Simulation summary

TaFe2 in Fd-3m / DFT (PBEsol) / E_form: -0.25 eV/atom [experiment: TaFe2 (P63/mmc): formation enthalpy -13.8 kcal/mol (298 K)]
boron monoarsenide, two-dimensional crystal / RPBE / ionization potential (IP): 4.86 eV
LaOs4Sb12 in Im-3, at 8 GPa / DFT (r2SCAN) / calculated Eg: 0.00 eV [experiment: LaOs4Sb12 (Im-3) at ambient pressure: band gap 0 eV (a metal, no gap)]
wurtzite GaN in P63mc, +4.5% biaxial strain in the (0001) plane / DFT (r2SCAN) / strain-induced change in total energy: 59.15 meV/atom / average in-plane stress (σxx + σyy)/2 (tensile > 0): 16.96 GPa
ordered CdS0.6Te0.4 in R3m / DFT (PBE) / lowest zone-centre optic mode frequency (negative when imaginary): 21.11 1/cm
ordered GeSe0.5Te0.5, two-dimensional crystal / r²SCAN+rVV10 (remark: doubtful) / me*: 0.61 m0
ZrSc5N6 in C2/m, on the lattice of ZrTi5N6 / DFT (PBE) / average nearest-neighbor distance: 2.154 angstrom / average Sc-site bond length (6 nearest neighbors): 2.158 angstrom
SrAg2Si2 in I4/mmm / r²SCAN+D4 / calculated Eg: 0.00 eV
Co2RuSi in Fm-3m, on the lattice of Co2MnSi / DFT (LDA) / lowest zone-centre optic mode frequency (negative when imaginary): 109.6 1/cm
gallium monotelluride, two-dimensional crystal, +2% biaxial strain in its plane / PET-MAD-S 1.6 (machine-learned potential) / lowest zone-centre optic mode frequency (negative when imaginary): 44.57 1/cm
NiAs-type PtBi in P63/mmc / DFT (r2SCAN) / electronic density of states near the Fermi level (within about 0.2 eV): 0.442 states/eV per atom / Fermi-surface average of vF: 9.580 10⁵ m/s
Ge2S2TeSe, sheet / revPBE / electronic density of states near the Fermi level (within about 0.2 eV): 0.302 states/eV per atom
Li2BaSrBr6 in P4/mmm / PBE0@PBE / calculated Eg: 5.18 eV
WTiMo2Se8 in Pm / r²SCAN+rVV10 (remark: doubtful: it includes the strain energy of another functional's geometry) / E_form: -0.71 eV/atom
ZrVH4 in R-3m / MACE-MPA-0 (machine-learned potential) / atomic volume: 7.9 Å³/atom
SnZn3O4 in Cm / DFT (PBE) / me*: 0.60 m0